Calculated properties

Calculations on ordered AlSe0.5S0.5 (P3m1, No. 156) with HSE06@PBE yield a calculated energy gap of 1.92 eV.
Calculations on AlN (Fm-3m) (-2% biaxial strain in the (111) plane) with DFT-PBEsol yield a mean atomic volume of 8.0 Å^3/atom. Measurements on unstrained AlN (P63mc) find a volume of 10.43 Å³/atom (diffraction).
With MACE-MPA-0 (machine-learned potential), we obtain for ordered MnSe0.5Te0.5 (P-4m2, No. 115) (remark: not the ground state) a bulk modulus of 42 GPa.
With MACE-MPA-0 (machine-learned potential), we obtain for ordered In0.5Ga0.5P (P3m1, No. 156) a mean atomic volume of 23.9 Å^3/atom.